First-principles data

Calculations on K3NpMo2O10 (P-1) with HSE06 yield a theoretical bandgap energy of 3.96 eV. Calculations on AgInGa2Cl8 (P-3) with HSE06 yield a theoretical bandgap energy of 4.73 eV. With HSE06, we obtain for As4Hf3Ni2Pd2 (Pm) a theoretical bandgap energy of 0.00 eV. With r2SCAN+U, we obtain for BaFePoO6 (C2) a theoretical bandgap energy of 0.67 eV. Calculations on Ag3TcCl7 (Cm) with r2SCAN+rVV10 yield a theoretical bandgap energy of 1.07 eV. With r2SCAN, we obtain for IrTa3W2 (P4/mmm) a theoretical bandgap energy of 0.00 eV. With HSE06, we obtain for phenakite (Be2O4Si) a theoretical bandgap energy of 7.89 eV. In experiments on it, the band gap is 8.5 eV (single crystal, 300 K, estimate from VUV reflection and luminescence excitation spectra). Calculations on GeIrLi (P4/nmm) with HSE06 yield a theoretical bandgap energy of 0.00 eV. Calculations on Tl3NpSb3S8 (R-3m) with HSE06 yield a theoretical bandgap energy of 0.76 eV. With HSE06, we obtain for GeSi7Ti8 (P-1) a theoretical bandgap energy of 0.00 eV. With HSE06, we obtain for Br6K2Ra (P-1) a theoretical bandgap energy of 3.05 eV. With r2SCAN, we obtain for SrGa2Si2 (P-3m1) a theoretical bandgap energy of 0.00 eV.